Calculated properties

According to HSE06, trigonal Bi₂Pb₂KRb (space group P3m1) has a density of 6.359 g/cc, a mean distance to the closest neighbouring atom of 3.263 Å, a unit-cell edge length a of 4.676 Å, a unit-cell parameter c of 13.20 Å and a mean Bi-site bond distance (CN = 3) of 3.074 Å. According to r2SCAN, rhombohedral AlZr₂B (space group R3̄m) has a density of 4.983 g/cc, a mean distance to the closest neighbouring atom of 2.542 Å, a unit-cell edge length a of 3.417 Å, a unit-cell parameter c of 21.77 Å and a mean Al-site bond distance (CN = 6) of 3.029 Å. According to r2SCAN, orthorhombic HgAuCsTe₂ (space group Cmme) has a density of 6.862 g/cc, a mean distance to the closest neighbouring atom of 2.935 Å, a unit-cell edge length a of 7.201 Å, a unit cell dimension b of 14.71 Å, a unit-cell parameter c of 7.182 Å and a first-shell ⟨d⟩ at the Te site of 2.579 Å. At the HSE06 level, orthorhombic PdTlCsSe₂ (space group Imm2) shows a density of 6.367 g/cc, a mean distance to the closest neighbouring atom of 2.833 Å, a unit-cell edge length a of 3.813 Å, a unit cell dimension b of 8.206 Å, a unit-cell parameter c of 10.03 Å and a mean Tl-site bond distance (CN = 17) of 4.006 Å. According to r2SCAN, VRu2Ga (space group P4/mmm) has a density of 9.981 g/cc and a mean distance to the closest neighbouring atom of 2.583 Å. At the PBEsol level, trigonal Sn₃Cu₇Pd₂ (space group P3m1) shows a density of 9.773 g/cc, a mean distance to the closest neighbouring atom of 2.612 Å, a unit-cell edge length a of 4.316 Å, a unit-cell parameter c of 10.68 Å and a mean Pd-site bond distance (CN = 14) of 2.836 Å. According to HSE06, TlSnSbBr6 (space group P312) has a density of 4.334 g/cc, a mean distance to the closest neighbouring atom of 2.897 Å, a unit-cell edge length a of 7.489 Å, a unit-cell parameter c of 7.290 Å and a mean Sn-site bond distance (CN = 6) of 2.996 Å. According to r2SCAN, MnRh (space group Pm-3m) has a density of 9.465 g/cc, a mean distance to the closest neighbouring atom of 2.620 Å, a unit-cell edge length a of 3.025 Å and a mean Mn-site bond distance (CN = 8) of 2.620 Å. In the lab, MnRh (Pm-3m) shows a = 3.044 Å. According to r2SCAN+D3(BJ), orthorhombic CS₂ (carbon bisulfide) (space group Pnma) has a density of 1.623 g/cc, a mean distance to the closest neighbouring atom of 1.552 Å, a unit cell dimension b of 6.523 Å, a unit-cell parameter c of 5.685 Å and a first-shell ⟨d⟩ at the S site of 1.552 Å. Experimentally, CS2 (Cmce) has a density of 1.554 g/cm³. At the HSE06+D3 level, tetragonal CTe₂ (carbon ditelluride) (space group P4₂/mnm) shows a density of 3.662 g/cc and a unit-cell edge length a of 7.074 Å. According to HSE06, monoclinic Bi₂Sr₂O₇ (space group C2/m) has a density of 5.484 g/cc, a mean distance to the closest neighbouring atom of 2.066 Å, a unit-cell edge length a of 7.226 Å, a unit cell dimension b of 10.59 Å, a unit-cell parameter c of 5.702 Å and a β (conventional cell) of 101.8 deg. According to rev-vdW-DF2, trigonal Zn₂In₂O₅ (space group P3̄m1) has a density of 6.702 g/cc, a mean distance to the closest neighbouring atom of 2.144 Å, a unit-cell edge length a of 3.248 Å and a mean In-site bond distance (CN = 3) of 2.063 Å.